PBEsol gives a neutral Bi vacancy (site 1 of 2) in BaBiO3 [R3] (30-atom cell) (remark: doubtful) a calculated largest E_g near the Fermi energy of 0.576 eV.
Experiment gives WS2 (layered van der Waals crystal, P63/mmc) a band gap of 1.4 eV (300 K, ionic liquid-gated ambipolar transistor transfer curves). r2SCAN predicts that substitutional Al on the W site in 2H-WS2 (12.5% Al) has a calculated largest E_g near the Fermi energy of 0.611 eV and a calculated occupied-unoccupied gap of 0.000 eV.
HISS gives In substituting for Hg in Sr2HgO2Br2 [C2/m] (1 in 4) a calculated largest E_g near the Fermi energy of 3.029 eV, a calculated occupied-unoccupied gap of 1.292 eV, a M_tot per cell of 1 μ_B and a maximum spin magnetic moment on a single atom of 0.202 μ_B.
rev-vdW-DF2 gives Ba2LaTaO6 [R-3] a calculated largest E_g near the Fermi energy of 3.737 eV and a calculated occupied-unoccupied gap of 3.737 eV.
r2SCAN predicts that substitutional Br on the O site (site 3 of 4) in barium zirconium oxide (Ba4Zr3O10) [I4/mmm, tetragonal] (1 in 20) has a calculated largest E_g near the Fermi energy of 3.670 eV and a calculated occupied-unoccupied gap of 0.000 eV.
PBEsol predicts that Sc substituting for Nb in LiNbO2 [P63/mmc] (1 in 8) has a calculated largest E_g near the Fermi energy of 1.093 eV and a calculated occupied-unoccupied gap of 0.000 eV.
r2SCAN predicts that substitutional Au on the Cd site (next to 4 Se) in Cd3Zn2Se2Te3 [Cm, monoclinic] (1 in 9) has a calculated largest E_g near the Fermi energy of 0.895 eV and a calculated occupied-unoccupied gap of 0.000 eV.
DD-RSH-CAM gives substitutional P on the O site (site 1 of 5) in scandium aluminum titanium oxide (ScAlTiO5) [Cmc2_1, orthorhombic] (1 in 30) a calculated largest E_g near the Fermi energy of 3.102 eV, a calculated occupied-unoccupied gap of 3.102 eV, a M_tot per cell of 1 μ_B and a maximum spin magnetic moment on a single atom of 0.572 μ_B.
HSE06 gives wolframite-type ScTaO4 a calculated largest E_g near the Fermi energy of 5.834 eV and a calculated occupied-unoccupied gap of 5.834 eV.
HSE06 predicts that a two-dimensional (2D) nanosheet of titanium bromide (TiBr2) has a calculated largest E_g near the Fermi energy of 0.746 eV and a calculated occupied-unoccupied gap of 0.746 eV.
HSE06 predicts that neutral antisite Mg on the Sn sublattice (site 3 of 4) in a sheet of magnesium tin zinc oxide (MgSn4ZnO6) (36-atom cell) has a calculated largest E_g near the Fermi energy of 3.246 eV and a calculated occupied-unoccupied gap of 3.246 eV.
HSE12 predicts that substitutional W on the Cr site (site 3 of 3) in barium chromium oxide (Ba5Cr5O14) [P-3m1, trigonal] (1 in 5) (remark: not the ground state) has a calculated largest E_g near the Fermi energy of 2.702 eV, a calculated occupied-unoccupied gap of 2.702 eV, a M_tot per cell of 10 μ_B and a maximum spin magnetic moment on a single atom of 2.870 μ_B.
PBEsol predicts that a neutral Sn vacancy (site 2 of 4) in Sn4Ge2STe5 [P3m1] (36-atom cell) has a calculated largest E_g near the Fermi energy of 0.279 eV and a calculated occupied-unoccupied gap of 0.000 eV.
M05 predicts that substitutional Bi on the Mg site (site 3 of 3) in Mg3Cd3S5Se [Pm, monoclinic] (1 in 6) (remark: doubtful: the moment doesn't fit the electron count, so bands are partly filled on this k-mesh) has a calculated largest E_g near the Fermi energy of 1.588 eV, a calculated occupied-unoccupied gap of 0.000 eV, a M_tot per cell of 0.750 μ_B and a maximum spin magnetic moment on a single atom of 0.193 μ_B.
RS-DDH gives a neutral Cd vacancy defect in magnesium cadmium zinc selenide (MgCdZnSe3) [Imm2, orthorhombic] (30-atom cell) a calculated largest E_g near the Fermi energy of 1.783 eV, a M_tot per cell of 2 μ_B and a maximum spin magnetic moment on a single atom of 0.222 μ_B.
HSE06+D3(BJ) gives a neutral Ge vacancy defect (site 1 of 2) in GeNO2 [Pm, monoclinic] (32-atom cell) (remark: doubtful) a calculated largest E_g near the Fermi energy of 2.293 eV.
Measurements on undoped GeSe2 (P21/c) find a band gap of 2.74 eV (at an unstated temperature). r²SCANh predicts that substitutional S on the Se site in GeSe2 [I-42d, tetragonal] (1 in 32) has a calculated largest E_g near the Fermi energy of 2.680 eV and a calculated occupied-unoccupied gap of 2.680 eV.
HSE06 gives substitutional Sc on the Ca site in lithium calcium magnesium chloride (Li2CaMgCl6) [R3, rhombohedral] (1 in 4) a calculated largest E_g near the Fermi energy of 4.543 eV, a calculated occupied-unoccupied gap of 2.143 eV, a M_tot per cell of 1 μ_B and a maximum spin magnetic moment on a single atom of 0.702 μ_B.
HSE06 predicts that Ge substituting for As (site 1 of 2) in Ba8AgAs5 [I-4] (5% Ge) (remark: doubtful) has a calculated largest E_g near the Fermi energy of 0.764 eV.
HSE06 predicts that substitutional Cl on the Br site (3-fold site) in Ba4SbBr5 [C2/m, monoclinic] (1 in 15) has a calculated largest E_g near the Fermi energy of 2.324 eV and a calculated occupied-unoccupied gap of 2.324 eV.
When undoped MgTe (β, wurtzite, P63mc) is measured, the band gap is 3.49 eV (direct). PBE0 gives Si substituting for Te in wurtzite MgTe [P63mc] (1 in 18) (remark: doubtful: differences from other cells or methods may come from unequal k-meshes, smearings or other settings) a calculated largest E_g near the Fermi energy of 1.613 eV and a calculated occupied-unoccupied gap of 1.613 eV.
HSE06 gives neutral antisite vanadium on the Ta sublattice in tantalum vanadium oxide (TaVO5) [Pmc2_1, orthorhombic] (28-atom cell) a calculated largest E_g near the Fermi energy of 2.665 eV and a calculated occupied-unoccupied gap of 2.665 eV.
HSE06 gives ordered CdS0.5Se0.5 [P-1, triclinic] a calculated largest E_g near the Fermi energy of 0.758 eV and a calculated occupied-unoccupied gap of 0.758 eV.
DD-PBE0 predicts that calcium hafnium oxide (Ca2HfO4) [Pbam, orthorhombic] has a calculated largest E_g near the Fermi energy of 6.386 eV and a calculated occupied-unoccupied gap of 6.386 eV.